Calculated properties

GdBiTe3(0001) surface (space group R3m, no. 160)
functional: r2SCAN+rVV10
surface energy per unit area: 0.17 J m-2

rutile-type MnF2, temperature: 300
functional: DFT-HSE06
Γ_4ph/Γ_total of heat-carrying modes (300 K, BTE, HSE06): 12.8 %
thermal-conductivity-weighted median phonon mean free path at 300 K from HSE06 BTE calculations: 12.7 nm

Sc2Ir3Ga9 (space group Cmcm, no. 63)
functional: Meep, on r2SCAN
wire grid polarizer contrast ratio at 365 nm: 37.5 dB
wire-grid polarizer transmittance at 365 nm: 64 %

Ag2ZnIn2S5 (space group C2221, no. 20)
functional: r2SCAN+rVV10
volume per atom: 23.2 Å^3/atom

LiNbO3-type ZnSnO3
functional: DD-RSH-CAM with spin-orbit coupling
calculated lowest direct band-to-band transition energy minus band gap in DD-RSH-CAM: 0.03 eV

V2ZnC (space group P63/mmc)
functional: DFT-r2SCAN
heat of formation: -0.41 eV per atom

ThTa2O7(20-1) surface (space group C2/m, no. 12)
functional: DFT-r2SCAN
ionization potential: 7.38 eV

filled Re3B-type V3PN, compare: mixture
functional: LDA against the same mixture relaxed again
E(compound) − E(competing-phase mixture) in DFT-LDA: 1 meV per atom

KAuSe (space group Cmcm, no. 63)
functional: DFT-r2SCAN
calculated density: 5.81 g/cc
energy relative to competing phases: -20 meV per atom
E_coh: 3.12 eV per atom

Fe2P-type Pd2Ge
functional: DFT-r2SCAN
volume per atom: 15.1 Å^3/atom

PtSi (space group P212121, no. 19)
functional: DFT-r2SCAN
modulus of rigidity (G): 74 GPa
elastic modulus (E): 196 GPa

HgCr2O4 (space group Fd-3m)
functional: DFT-HSE06
optical birefringence at a wavelength of 193 nm based on the HSE06 electronic structure: 0.000
193 nm refractive index calculated with the HSE06 hybrid functional: 2.27

Ca3Nb2O8 (space group R-3m)
functional: DFT-HSE06
calculated minimum direct band gap: 5.79 eV

HgCd2S3 (space group Cmc21, no. 36), temperature: 300
functional: DFT-r2SCAN
κL along c at 300 K (r2SCAN-BTE): 1.77 W/m-K

Ta2Mo (space group I4/mmm, no. 139)
functional: r2SCAN+rVV10
volume per atom: 17.0 Å^3/atom

MoTeS (space group P-3m1), temperature: 300, mass of: Mo, mass: 300.0
functional: Boltzmann equation in r2SCAN+rVV10, with Mo's mass set to 300
orientation-averaged phonon thermal conductivity at 300 K from the Boltzmann transport equation using r²SCAN and a modified mass for one element: 21.51 W/m-K
largest eigenvalue of κ_lat (r2SCAN, phonon BTE, T = 300 K, one element's mass altered): 31.94 W/m-K
lattice thermal conductivity along the least conductive direction at 300 K (BTE, r2SCAN, one element's atomic mass modified): 0.66 W/m-K
lattice thermal conductivity anisotropy κ_max/κ_min at 300 K with one element's mass changed (BTE, r2SCAN): 48.64
direction-averaged κL at 300 K without isotope scattering (r2SCAN phonon BTE, modified atomic mass for one element): 25.59 W/m-K
r²SCAN BTE mode-averaged phonon linewidth normalized by frequency at 300 K with mass substitution on one element: 0.28 %

1T-ZrSe2 (space group P-3m1, no. 164)
functional: rev-vdW-DF2
heat of formation: -1.37 eV per atom

NaBS2 (space group R-3c, no. 167)
functional: DFT-r2SCAN
calculated density: 1.99 g/cc
energy relative to competing phases: 3 meV per atom
E_coh: 4.20 eV per atom

β-GaS (space group P63/mmc, no. 194)
functional: DFT-HSE06
calculated energy band gap: 2.31 eV
lab value: band gap 2.55 eV (derivative of transmittance and reflectance spectra)

Na5Mg3Sb2O10 (space group P1, no. 1)
functional: r2SCAN+U
incompressibility: 88 GPa

delafossite LuAgO2 (space group R-3m), (01-15) surface
functional: DFT-r2SCAN
surface energy per unit area: 1.08 J m-2

Bi2Se2S (space group R-3m, no. 166)
functional: perturbation theory (r2SCAN)
ε∞ used in AMSET: 13.7

Ti4CO5 (space group C2/m), wavelength: 633, thickness: 10
functional: DFT-PBEsol
spectrally averaged (400–700 nm) volume-normalised absorption of a small nanosphere in water: 11.4 μm² per μm³
spectrally averaged (700–1350 nm) volume-normalised absorption of a small nanosphere in water: 14.9 μm² per μm³
imaginary part of the interband dielectric function averaged over 800–2500 nm: 9.4

η-Hf3N2 (space group R-3m, no. 166)
functional: DFT-r2SCAN
intraband plasma energy at the r2SCAN level: 3.61 eV
electrical resistivity of a square nanowire 8 nm wide at 300 K (r2SCAN): 37.7 μΩ·cm
phonon-limited electrical resistivity at 77 K from the Ziman formula: 3.72 μΩ·cm
Drude mean free time of electrons at 300 K from the r2SCAN functional: 12.8 fs
phonon-limited temperature coefficient of resistivity α (r2SCAN, 300 K): 0.409 % per K
ρ_max/ρ_min over crystal directions in r2SCAN: 1.82

Ba3CaPd (space group Cm, no. 8)
functional: DFT (LDA)
heat of formation: -0.27 eV per atom

NbW3Mo2(332) surface (space group Imma, no. 74)
functional: DFT-r2SCAN
surface energy per unit area: 3.38 J m-2

beta-ZrSi (space group Cmcm), (010) surface
functional: DFT-r2SCAN
surface energy per unit area: 2.13 J m-2

orthorhombic perovskite LaInO3
functional: Boltzmann equation in r2SCAN
off-diagonal fraction κOD/κL at 300 K (BTE, r2SCAN): 12.31 %
κL anisotropy (max/min) at 300 K from the r²SCAN phonon BTE: 1.02
lowest principal lattice thermal conductivity at 300 K from the phonon Boltzmann equation with r2SCAN force constants: 3.87 W/m-K
average phonon broadening relative to mode frequency at 300 K from the BTE with the r2SCAN functional: 3.35 %
average lattice thermal conductivity at 300 K from the Boltzmann transport equation with r2SCAN: 3.91 W/m-K

Ba3Cu2O5 (space group Immm, no. 71)
functional: DFT-r2SCAN
magnetic moment: 0.00 Bohr magnetons per atom

Th2Ge(001) surface (space group I4/mcm, no. 140)
functional: DFT-r2SCAN
surface energy per unit area: 1.34 J m-2

Cu2CdSiSe4 (space group I-42m, no. 121)
functional: ensemble Monte Carlo (on r2SCAN's valleys corrected by HSE06)
mean electron velocity over the first 50 nm of travel (E = 100 kV/cm): 3.58 10⁷ cm/s
electron drift velocity at 100 kV/cm: 0.78 10⁷ cm/s

Ba6ThO8 (space group Fm-3m, no. 225)
functional: DFT-HSE06
calculated minimum direct band gap: 4.09 eV
calculated SOC-corrected band gap: 3.86 eV